{"formula": "RuIrSb2", "sg": "P21/m", "xc": "r2SCAN meta-GGA", "heat of formation [eV/atom]": -0.23}
{"formula": "Ba2Pt", "sg": "Pa-3", "xc": "r2SCAN meta-GGA", "heat of formation [eV/atom]": -0.67}
{"formula": "LaBr3(ClO2)2", "sg": "P2/m", "xc": "r²SCAN+rVV10", "heat of formation [eV/atom]": -0.71}
{"formula": "HfSe2Cl2", "sg": "C2/m", "xc": "r²SCAN+rVV10", "heat of formation [eV/atom]": -1.54}
{"formula": "Ba3Si4", "sg": "Immm", "xc": "r²SCAN+rVV10", "heat of formation [eV/atom]": -0.52, "observed": "Ba3Si4 (P42/mnm): formation enthalpy = -355 kJ/mol, or -0.525 eV per atom (give or take 0.032, by Knudsen effusion)"}
{"formula": "Ca2InN", "sg": "Cmcm", "xc": "r2SCAN meta-GGA", "heat of formation [eV/atom]": -0.84}
{"formula": "Cs2SnI2Cl2", "sg": "Fmm2", "xc": "r²SCAN+rVV10", "heat of formation [eV/atom]": -1.60}
{"formula": "ThPCl", "sg": "P4/nmm", "xc": "r²SCAN+rVV10", "heat of formation [eV/atom]": -1.76}
{"formula": "NaLi3TiSe4", "sg": "P-43m", "xc": "r²SCAN+rVV10", "heat of formation [eV/atom]": -1.34}
{"formula": "CaMgGe", "sg": "P4/nmm", "xc": "r2SCAN meta-GGA", "heat of formation [eV/atom]": -0.64}
{"formula": "ZrCl4", "sg": "Fdd2", "xc": "r²SCAN+D4", "heat of formation [eV/atom]": -2.13, "observed": "ZrCl4 (P2/c): formation enthalpy = -981 kJ/mol, or -2.03 eV/atom (298 K)"}
{"formula": "CaMg2F6", "sg": "P-31m", "xc": "r2SCAN meta-GGA", "heat of formation [eV/atom]": -3.95}
{"formula": "InGa3SeS3", "sg": "R3m", "xc": "r²SCAN+rVV10", "heat of formation [eV/atom]": -0.70}
{"formula": "K3Cd2ZnSb3", "sg": "Cmcm", "xc": "r²SCAN+rVV10", "heat of formation [eV/atom]": -0.49}
{"formula": "HfMo8Ga", "sg": "R-3m", "xc": "r2SCAN meta-GGA", "heat of formation [eV/atom]": -0.06}
{"formula": "Ta2N3", "sg": "P-4m2", "xc": "r2SCAN meta-GGA", "heat of formation [eV/atom]": -1.25}
{"formula": "ZnBr2", "sg": "I-42d", "xc": "r2SCAN meta-GGA", "heat of formation [eV/atom]": -1.04, "observed": "ZnBr2 (I41/acd): formation enthalpy = -328 kJ/mol, or -1.13 eV/atom (298 K)"}
{"formula": "Ge2SCl2", "sg": "Cmcm", "xc": "r²SCAN+rVV10", "heat of formation [eV/atom]": -0.66}
{"formula": "Y2Ru3Si5", "sg": "Ibam", "xc": "r2SCAN meta-GGA", "heat of formation [eV/atom]": -0.89}
{"formula": "Cs2RbSbO3", "sg": "P21", "xc": "r2SCAN meta-GGA", "heat of formation [eV/atom]": -1.65}
{"formula": "B1 BaO", "xc": "r²SCAN+rVV10", "heat of formation [eV/atom]": -2.83, "observed": "formation enthalpy = -553.5 kJ/mol (NaCl type, 298 K)"}
{"formula": "Ti2AlB2", "sg": "P-6m2", "xc": "r2SCAN meta-GGA", "heat of formation [eV/atom]": -0.83}
{"formula": "RuBi4I2", "sg": "I4/m", "xc": "r²SCAN+rVV10", "heat of formation [eV/atom]": -0.22}
{"formula": "Zr2CTe", "sg": "P63/mmc", "xc": "r2SCAN meta-GGA", "heat of formation [eV/atom]": -1.05}
{"formula": "cubic CsSnCl3", "sg": "Pm-3m", "xc": "r²SCAN+rVV10", "heat of formation [eV/atom]": -1.70}
{"formula": "Cr3GeC", "sg": "Cmcm", "case": "NM calculation", "xc": "r2SCAN meta-GGA", "heat of formation [eV/atom]": 0.12}
{"formula": "Rb2HfF6", "sg": "Fm-3m", "xc": "r2SCAN meta-GGA", "heat of formation [eV/atom]": -3.65}
{"formula": "SbO(PO4)", "sg": "C2/c", "xc": "r²SCAN+rVV10", "heat of formation [eV/atom]": -1.99}
{"formula": "Tl2Zr(PO4)2", "sg": "P-3", "xc": "r2SCAN meta-GGA", "heat of formation [eV/atom]": -2.47}
{"formula": "cubic perovskite SrSiO3", "xc": "r2SCAN meta-GGA", "heat of formation [eV/atom]": -2.99, "observed": "SrSiO3 (C2/c): formation enthalpy = -371.2 kcal/mol (single crystal, 298 K)"}
{"formula": "LiAs3O4Cl2", "sg": "P21", "xc": "r²SCAN+rVV10", "heat of formation [eV/atom]": -1.38}
{"formula": "Bi2In2TeSe5", "sg": "R3m", "xc": "HSE06+D3", "heat of formation [eV/atom]": -0.49}